Computed values

## PbZnTe<sub>2</sub> (I4/mcm), at 2 GPa
SevenNet-0 (machine-learned potential) results
cell volume per atom: 28.1 Å^3/atom

## CdTe<sub>5</sub> (Pmna)
optB88-vdW results
remark: doubtful: it includes the strain energy of another functional's geometry
ΔH<sub>f</sub>: 0.14 eV atom⁻¹

## In<sub>5</sub>AlN<sub>3</sub>As<sub>3</sub> (Cm), +1.5% uniaxial strain along [010]
DFT (PBE) results
cell volume per atom: 20.8 Å^3/atom

## Ni<sub>3</sub>SO<sub>6</sub> (R3)
DFT (PBEsol) results
D<sub>calc</sub>: 5.582 g/cm^3
mean nearest-neighbour distance: 1.791 Å
length of lattice vector a: 4.852 Å
c lattice constant: 13.31 Å
average distance from the S site to its 6 nearest neighbors: 1.733 Å

## stage-1 rubidium graphite, -2.25% uniaxial strain along [010], other dimensions held
PBE+D3 results
calculated band-gap energy: 0.00 eV
observed: unstrained RbC8 (Fddd): band gap = 0 eV (a metal, no gap)

## Si3Ge5 (P-43m)
DFT (PBEsol) results
calculated band-gap energy: 0.30 eV

## zinc blende titanium(IV) carbide (F-43m)
DFT (PBEsol) results
length of lattice vector a: 4.685 Å
D<sub>calc</sub>: 3.867 g/cm^3
mean nearest-neighbour distance: 2.029 Å
observed: TiC (cubic, Fm-3m): density = 4.92 g/cm³ (theoretical)

## Li2CdZnP2 (R3m), +2% biaxial strain in the (0001) plane
DFT (PBEsol) results
cell volume per atom: 17.3 Å^3/atom

## NbWSe<sub>2</sub>Te<sub>2</sub> (P3m1), +2.4% uniaxial strain along [1-100]
rev-vdW-DF2 results
length of lattice vector a: 3.547 Å
c lattice constant: 13.35 Å
D<sub>calc</sub>: 7.994 g/cm^3
mean nearest-neighbour distance: 2.644 Å
minimum first-shell distance around Te: 2.739 Å
longest Te–X distance (X = first-shell neighbor): 2.812 Å

## Cu<sub>3</sub>Ni<sub>3</sub>In<sub>2</sub>Sb<sub>2</sub> (Pmm2)
DFT (PBEsol) results
cell volume per atom: 15.9 Å^3/atom

## LiAlCo4Se8 (F-43m)
DFT (PBEsol) results
D<sub>calc</sub>: 5.881 g/cm^3
mean nearest-neighbour distance: 2.365 Å
length of lattice vector a: 10.06 Å
average distance from the Al site to its 4 nearest neighbors: 2.430 Å

## SnGe<sub>2</sub>Si<sub>3</sub>N<sub>8</sub> (Pm), at 15 GPa
DFT (LDA) results
electron effective mass: 0.49 m_0

## Na2Cu2TeO6 (C2/m), +1.5% uniaxial strain along [001]
hybrid DFT (HSE06) results
calculated band-gap energy: 3.78 eV

## LaIr<sub>3</sub>Ge<sub>2</sub> (P6/mmm)
DFT (r2SCAN) results
remark: without LO-TO splitting
maximum zone-center phonon frequency (no LO-TO splitting): 267 cm-1

## carborundum (SiC) (Pmm2)
DFT (PBE) results
cell volume per atom: 10.7 Å^3/atom
observed: SiC (R3m): volume = 10.34 Å³/atom (diffraction)

## WReS3Se (P3m1)
PBE+D3(BJ) results
D<sub>calc</sub>: 8.366 g/cm^3
mean nearest-neighbour distance: 2.421 Å
length of lattice vector a: 3.221 Å
c lattice constant: 12.04 Å
average distance from the W site to its 6 nearest neighbors: 2.474 Å

## tungsten triselenide (WSe<sub>3</sub>) (P6/mmm)
rev-vdW-DF2 results
cell volume per atom: 32.6 Å^3/atom

## tricadmium tellurate (Cd<sub>3</sub>TeO<sub>6</sub>) (P2<sub>1</sub>/c), -1% biaxial strain in the (001) plane
DFT (PBEsol) results
length of lattice vector a: 5.461 Å
cell length b: 5.607 Å
c lattice constant: 9.798 Å
D<sub>calc</sub>: 7.433 g/cm^3
mean nearest-neighbour distance: 2.028 Å
minimum first-shell distance around O: 1.930 Å
observed: Cd3TeO6 (P21/c): a = 5.499, b = 5.639 Å (X-ray diffraction, on the paper's own axes)

## A15-type V<sub>3</sub>Ge, on the lattice of V3Si
DFT (PBE) results
magnetization M: 0.00 μ_B/atom

## CdH2O2 (P-3m1), +4.5% uniaxial strain along [11-20]
r2SCAN+rVV10 results
cell volume per atom: 9.9 Å^3/atom
observed: unstrained CdH2O2 (Cm): volume = 9.85 Å³/atom (diffraction)

## NaTa<sub>3</sub>O<sub>8</sub> (Pmmn), +2.4% uniaxial strain along [010], other dimensions held
DFT (PBEsol) results
electron effective mass: 1.04 m_0

## ordered Mg<sub>0.5</sub>Cd<sub>0.5</sub>Te (P-4m2), +1.2% uniaxial strain along [001]
SevenNet-l3i5 (machine-learned potential) results
cell volume per atom: 35.5 Å^3/atom

## strontium hafnium oxide (SrHfO<sub>3</sub>) (P4/mbm), +0.75% uniaxial strain along [110]
DFT (r2SCAN) results
average transverse strain: -0.126 %

## LaIn<sub>6</sub> (P4/nbm), +3% uniaxial strain along [100]
DFT (PBEsol) results
cell volume per atom: 26.9 Å^3/atom